## galena (PbS) (Fm-3m)
GGA-PBEsol results
V/N: 25.6 Å³/atom
experiment: volume 26.15 Å³/atom (diffraction)

## IrRhPt10 (I4/mmm)
r²SCAN results
V/N: 15.1 Å³/atom

## W2Mo2GeSi7 (P4mm)
LDA results
V/N: 13.4 Å³/atom

## CsNaCdS2 (I-4m2)
r2SCAN+D3(BJ) results
V/N: 27.3 Å³/atom

## La2NiCu (Amm2)
GGA-PBEsol results
V/N: 22.8 Å³/atom

## Y2PtCu (Fm-3m)
r²SCAN results
V/N: 20.9 Å³/atom

## Be2Sn2PAs3 (C2)
GGA-PBEsol results
V/N: 21.3 Å³/atom

## W2Nb2Si3Ge (Pm)
GGA-PBEsol results
V/N: 15.4 Å³/atom

## Cs5AuI4 (I4/mmm)
PET-OMat-S (machine-learned potential) results
V/N: 59.2 Å³/atom

## LaPtIn3 (I4mm), (001)-plane biaxial strain: -1%
HISS results
V/N: 24.6 Å³/atom

## VIr2Zn (P4/mmm)
LDA results
V/N: 13.2 Å³/atom

## inverse perovskite Sr3SnO, (001)-plane biaxial strain: -1.2%
HSE results
remark: doubtful: the result may have an error that comes from the set-up or the analysis
V/N: 26.7 Å³/atom

## BaCaMg (I4mm), +2% biaxial strain in the (110) plane
GGA-PBEsol results
V/N: 40.9 Å³/atom

## Pb4CdSTe4 (R-3m), (0001)-plane biaxial strain: +0.8%
HSE results
V/N: 31.7 Å³/atom

## CaHgO2 (P63/mmc)
MACE-MPA-0 (machine-learned potential) results
V/N: 18.0 Å³/atom

## KYS2 (P-3m1)
LDA results
V/N: 24.6 Å³/atom
experiment: KYS2 (R-3m): volume 25.54 Å³/atom (293 K, diffraction)

## ZrCu5Sb (P4/mmm)
r2SCAN+SOC results
V/N: 16.1 Å³/atom

## In2Ga2As3Sb (P3m1), (0001)-plane biaxial strain: +1%
GFN1-xTB (tight binding) results
V/N: 26.9 Å³/atom

## Ge3Si5 (I-42m)
LDA results
V/N: 20.6 Å³/atom

## Hf4AlPb (I422)
HSE results
V/N: 21.7 Å³/atom

## Tl2Ti2O7 (C2/m)
r2SCAN+D3(BJ)-ATM results
V/N: 14.5 Å³/atom

## Ta5Cr (C2/m), -1% axial strain in the [001] direction
HSEsol results
V/N: 16.6 Å³/atom

## Cs3ReO4 (I-42m)
GGA-PBEsol results
V/N: 23.4 Å³/atom

## SnGe4C7 (P3m1)
HSE results
V/N: 11.5 Å³/atom